Computed values

| Formula | Symmetry | Case | observed | Theory | Remark | Result |
|---|---|---|---|---|---|---|
| AlTaN2O | Cc | - | - | r2SCAN | doubtful: it includes the strain energy of another functional's geometry | formation energy per atom -1.81 eV per atom |
| NaCl-type ScSb | - | (001)-oriented surface, 5.9 Å thin film | - | WC | doubtful | D(E) averaged from about 0.2 eV below to about 0.2 eV above EF 0.147 states/eV per atom |
| Ge1 Si3 Sn2 | Imm2 | - | - | PBEsol | without LO-TO splitting | ω_max(Γ) 425 cm^-1 |
| Heusler Ni₂MnSn | Fm3̄m | (110)-oriented surface, 8.4 Å thin film | - | MACE-MPA-0 (machine-learned potential) | - | surface energy per unit area 1.28 J m-2 |
| GeHfSn4N8 | Pm | - | - | PET-OMat-S+D3(BJ) (machine-learned potential) | doubtful: the cell and its end members may not have kept one structure | energy of mixing ΔE_mix (reference states: GeSn₅N₈ and GeHf₅N₈, both in space group Pm) 21.60 meV per atom |
| In1 Ti1 | P4/mmm | (110)-oriented surface, 4.2 Å thin film | - | PBE | doubtful: it includes the strain energy of another functional's geometry | surface energy per unit area 1.18 J m-2 |
| CsCl-type CsI | Pm-3m | (110) surface, 9.9 Å film | bulk CsI (B2 (CsCl-type), Pm-3m): band gap = 6.3 eV | HSE06 | - | calculated bandgap energy 4.19 eV |
| Al1 As1 B2 P2 | P3m1 | - | - | PBEsol | without LO-TO splitting | ω_max(Γ) 721 cm^-1 |
| Si5 Sn3 | R3m | - | - | PBE | - | cell parameter a 4.186 Å; c 41.10 Å |
| Fe3Sn | Fm-3m | (110) surface, 4.2 Å film | - | PBEsol | - | surface energy per unit area 1.63 J m-2 |
| Hf1 O8 Ti2 V1 | Cmmm | - | - | PBEsol | doubtful | spin polarization ratio near the Fermi energy 90.36 % |
| Mo1 N4 W3 | Cm | v_N (q = 0) defect (next to 6 W), pure-element reservoirs, 24-atom supercell | - | PBE | - | formation enthalpy -0.15 eV |
| Ga2 N1 P1 | P3m1 | - | - | PBEsol | - | mean atomic volume 15.5 Å3/atom |
| Pd1 Sb2 | Pa3̄ | (001)-oriented surface, 13.1 Å thin film | - | SevenNet-0 (machine-learned potential) | - | surface energy per unit area 0.32 J m-2 |
| As2Se3 | C2/m | sheet, 2 layers | - | LDA | - | VBM depth below vacuum 5.13 eV |
| As3 La4 N1 | Pm3̄m | - | - | RPBE | - | formation energy per atom -1.29 eV per atom |
| Mg3ZnF8 | C2/m | Na substituting for Mg (site 2 of 2), 8.33% Na | - | PBEsol | - | cell parameter a 9.361 Å; lattice constant b 6.170 Å; c 4.675 Å; average nearest-neighbor distance at the 6-coordinate dopant site 2.194 Å; relative change in volume per atom 1.460 % |
| Cl1 Cs3 O1 | Pnma | (010)-oriented surface, 4.5 Å thin film | - | PBE | - | surface energy per unit area 0.08 J m-2 |
| ZrAs2 | Pnma | (001) surface, 4.5 Å film | - | PBEsol | - | mean distance to the closest neighbouring atom 2.622 Å; extent of the slab's atomic coordinates along the surface normal 3.418 Å; minimum nearest-neighbour distance 2.616 Å |
| Ti4AlSi4Ge3 | C2 | - | - | r2SCAN | - | mean atomic volume 15.0 Å3/atom |
| C15 ZrMo₂ | Fd3̄m | vanadium-for-Mo substitution, 1/16 substitution | - | PBEsol | - | cell parameter a 7.517 Å; average nearest-neighbor distance at the 6-coordinate dopant site 2.633 Å; relative change in volume per atom -0.651 % |
| Li2 Nb1 O6 Ta1 | R3 | W_Nb defect, 1/4 substitution | - | AM05 | doubtful | net spin magnetic moment per cell 0.316 Bohr magnetons; maximum local spin moment 0.172 Bohr magnetons |
| Al1 As1 Ga3 P3 | R3m | v_As (q = 0) defect, pure-element reservoirs, 32-atom supercell | - | PBE+D3(BJ) | doubtful: it includes the strain energy of another functional's geometry | formation enthalpy 3.57 eV |
| ThAu2 | P6/mmm | - | volume = 22.25 Å³/atom (diffraction) | PBEsol | - | mean atomic volume 21.9 Å3/atom |